DFT results

Q: What does DD-r2SCANH give for Cd₄HgTe₆Zn (R3, rhombohedral)?
A: The calculated width of the largest electronic gap close to EF is 1.495 eV and the calculated HOMO-LUMO gap is 1.495 eV.

Task: estimate the hybrid DFT (HSE06) result for a lead-for-silicon substitution (Pb_{Si}) in high-pressure clinoenstatite (magnesium metasilicate) (C2/c, monoclinic) (sublattice concentration 1/8).
Answer: calculated width of the largest electronic gap close to EF 4.225 eV and calculated HOMO-LUMO gap 4.225 eV
Experiment gives undoped MgSiO3 (enstatite, Pbca) a band gap of 8.8 eV (300 K, normal-incidence specular reflectance).

Q: What does hybrid DFT (HSE06) give for Ag₂SrTe₂ (I4/mmm, tetragonal)?
A: The calculated width of the largest electronic gap close to EF is 1.263 eV and the calculated HOMO-LUMO gap is 1.263 eV.

Q: What does DFT (PBEsol) give for a fluorine-for-oxygen substitution (F_{O}) (site 3 of 6) in BaO₈V₃ (P2₁/m, monoclinic) (sublattice concentration 1/32)?
A: The calculated width of the largest electronic gap close to EF is 1.802 eV and the calculated HOMO-LUMO gap is 0.000 eV.

Task: estimate the r2SCAN+D3(BJ) result for Co substituting for In (next to 1 Ga and 3 S) in InGaSSe (R3m) (12.5% Co).
Answer: calculated width of the largest electronic gap close to EF 0.401 eV and calculated HOMO-LUMO gap 0.149 eV

Q: What does r2SCAN+D3(BJ)-ATM+SOC give for B20 ruthenium monosilicide?
A: The calculated width of the largest electronic gap close to EF is 0.226 eV and the calculated HOMO-LUMO gap is 0.226 eV.
Experimentally, RuSi (P213) has a band gap of 0.31 eV (activated resistivity).

Q: What does B1WC give for a sulfur-for-selenium substitution (S_{Se}) (site 2 of 2) in Ca₂MgSe₃ (Immm, orthorhombic) (sublattice concentration 1/15)?
A: The calculated width of the largest electronic gap close to EF is 3.248 eV and the calculated HOMO-LUMO gap is 3.248 eV.

Task: estimate the hybrid DFT (HSE06) result for a selenium-for-fluorine substitution (Se_{F}) (site 1 of 3) in F₅InZn (C2/c, monoclinic) (sublattice concentration 1/20).
Answer: calculated width of the largest electronic gap close to EF 2.485 eV, calculated HOMO-LUMO gap 2.485 eV, net spin magnetization integrated over the cell 1 Bohr magnetons and max. atomic spin moment ms 0.642 Bohr magnetons

Task: estimate the evGW0@PBEsol result for As₃CdCsMg₃ (Pmm2, orthorhombic).
Answer: calculated width of the largest electronic gap close to EF 1.542 eV and calculated HOMO-LUMO gap 1.542 eV

Task: estimate the DD-RSH-CAM result for a neutral H interstitial in B-Ta2O5 (C2/c) (28-atom cell).
Answer: calculated width of the largest electronic gap close to EF 4.204 eV, calculated HOMO-LUMO gap 1.094 eV, net spin magnetization integrated over the cell 0.999 Bohr magnetons and max. atomic spin moment ms 0.538 Bohr magnetons
Experimentally, undoped Ta2O5 (phase not stated) has a band gap of 4.0 eV (approximate).

Task: estimate the hybrid DFT (HSE06) result for AlGa₃Mg₂O₈ (C2/m, monoclinic).
Answer: calculated width of the largest electronic gap close to EF 4.909 eV and calculated HOMO-LUMO gap 4.909 eV

Q: What does vdW-DF-C09 give for a nitrogen-for-sulfur substitution (N_{S}) (site 2 of 2) in selenium monosulfide (P2₁2₁2₁, orthorhombic) (sublattice concentration 1/16) (remark: doubtful)?
A: The calculated width of the largest electronic gap close to EF is 0.669 eV.